Simulation summary

tetragonal YOI (space group No. 129) / DFT (PBE) / theoretical minimum vertical band gap 3.641 eV
4H-SiC (space group No. 186), at 4 GPa / DFT (PBEsol) / relative volume change -1.730 %
V2O5 (space group I4/mmm) / DFT (r2SCAN) / volume per atom 15.2 Å^3/atom; vs lab value: V2O5 (Pmmn): volume 12.80 Å³/atom (292 K, diffraction)
orthorhombic TiSnMg2O6 (space group No. 25) / DFT-LDA / electron effective mass m* 0.45 m0
orthorhombic TiO2 (space group No. 20) / PBE+U / theoretical E_gap 3.65 eV; vs lab value: TiO2 (phase not stated): band gap 3.0 eV (298 K)
cubic Ca3PH3 (space group No. 221), on the lattice of Ca3PF3 / DFT (PBEsol) / average distance from each atom to its closest neighbor 2.614 Å / mean distance d_avg of the 4 nearest atoms from the H site 2.614 Å
trigonal CoRuBr6 (space group No. 162) / DFT-LDA (remark: doubtful: the smearing may have much effect on the result) / density of electronic states g(E) within roughly 0.2 eV on either side of the Fermi level 0.742 states/eV per atom / electron spin polarization in an energy window around EF -51.28 % / highest spin magnetic moment among all atomic sites 0.436 Bohr magnetons
orthorhombic Ni5Pt4Fe2Mn (space group No. 25), -1.5% uniaxial strain along [100] / DFT (PBEsol) / a-axis lattice constant 3.609 Å / b 3.705 Å / cell parameter along the c axis 11.12 Å / theoretical density 13.86 g/cc / average distance from each atom to its closest neighbor 2.526 Å / shortest Ni–neighbor distance in the first coordination shell 2.429 Å
trigonal HfTe2 (space group No. 164) / PBE+rVV10L / density of electronic states g(E) within roughly 0.2 eV on either side of the Fermi level 0.282 states/eV per atom / mean Fermi velocity ⟨vF⟩ 4.704 10⁵ m/s
Hf2CO (space group R-3m) / MACE-MPA-0 (machine-learned potential) / enthalpy of formation -1.88 eV atom⁻¹
trigonal Zn5CdS5Se (space group No. 156), -0.8% biaxial strain in the (10-10) plane / Stillinger-Weber (force field) / volume per atom 20.9 Å^3/atom
trigonal W3Hf3CN5 (space group No. 156) / DFT (PBE) / theoretical E_gap 0.00 eV
orthorhombic CoMn3 (space group No. 65) / SevenNet-l3i5 (machine-learned potential) / volume per atom 10.9 Å^3/atom
trigonal Al2In4As3Sb3 (space group No. 156), -0.8% uniaxial strain along [11-20] / DFT (PBEsol) / average lateral strain 0.242 %
ZrS2 (space group P42/nmc) / DFT (PBEsol) / enthalpy of formation -1.40 eV atom⁻¹; vs lab value: ZrS2 (α, P-3m1): formation enthalpy -577.39 kJ/mol, or -1.9948 eV/atom (298 K)
tetragonal CuCoAl2 (space group No. 123) / MACE-MPA-0 (machine-learned potential) / volume per atom 12.3 Å^3/atom
o-Fe3B / SCAN / net magnetization 1.77 Bohr magnetons per atom
tetragonal Sn2CsCl5 (space group No. 140), +2% biaxial strain in the (001) plane / PET-OMat-S (machine-learned potential) / energy difference ΔE with respect to the unstrained lattice 1.770 meV atom⁻¹ / average in-plane stress (σxx + σyy)/2 (tensile > 0) 0.408 GPa
NbFeSe4, sheet / DFT (PBEsol) / work function 4.74 eV
monoclinic InSc7N8 (space group No. 12), +1% biaxial strain in the (010) plane / DFT (PBE) / volume per atom 11.9 Å^3/atom
orthorhombic BAl2N3 (space group No. 71) / GW (G0W0 from PBE) / theoretical E_gap 3.31 eV
rhombohedral NiRuSi4 (space group No. 166) / MACE-MPA-0 (machine-learned potential) / B0 154 GPa
monoclinic Sn2Cu2AgPd3 (space group No. 6), +1.6% biaxial strain in the (001) plane / MACE-MPA-0 (machine-learned potential) / volume per atom 16.6 Å^3/atom
C14 Laves phase Fe2Ti (space group No. 194) / SevenNet-l3i5 (machine-learned potential) / enthalpy of formation -0.34 eV atom⁻¹; vs lab value: formation enthalpy -87.4 kJ/mol